Calculated properties

Crystal, Symmetry, System, Functional, Remark, Volume per atom [Å3/atom], measured
B2NP, R3m, +1.5% biaxial strain in the (10-10) plane, GFN1-xTB (tight binding), -, 9.2, -
SrCo2Ge2, I4/mmm, -, BLYP, -, 19.1, -
trigonal B₃P₂Sb, P3m1, +0.5% (0001) biaxial strain, PBEsol, -, 13.7, -
tetragonal CZTSe, I4̄2m, -, PET-OMAD-S (machine-learned potential), -, 22.6, volume = 22.93 Å³/atom (diffraction)
rhombohedral GaAl₂BP₄, R3m, -1.2% (0001) biaxial strain, r²SCAN, -, 18.0, -
monoclinic Sr₂ZnPAs, P2₁/m, -, HSE06, -, 28.1, -
tetragonal ordered Ba₀.₅Sr₀.₅CuSF, P4mm, -, PBEsol+U, -, 17.6, -
cubic YScAl₄, F4̄3m, -, HSE06, -, 19.2, -
orthorhombic ordered Mg₀.₂Zn₀.₈Se₀.₂Te₀.₈, Imm2, +1.2% [001] uniaxial strain, LDA, -, 27.3, -
orthorhombic Y₂TiIn₂, Immm, -, PBEsol, -, 25.2, -
Ta3Cu2, I4/mmm, -, SevenNet-0 (machine-learned potential), -, 16.0, -
tetragonal ruthenium aluminide, P4/mmm, -, SOGGA, -, 13.1, RuAl (Pm-3m): volume = 13.39 Å³/atom (diffraction)
tetragonal Sr₂LaNbO₆, I4/m, -, AM05, -, 15.2, -
trigonal ordered ZnS₀.₅Se₀.₅, P3m1, at a pressure of 2 GPa, Stillinger-Weber (force field), -, 20.9, -
orthorhombic LuTaGe₄, Amm2, -, PBEsol, doubtful: it relaxed to a cell whose proportions differ from the given one's by over 8%, 17.6, -
Y2MnFe3Al4C2, Fmmm, -, MACE-MPA-0 (machine-learned potential), -, 13.9, -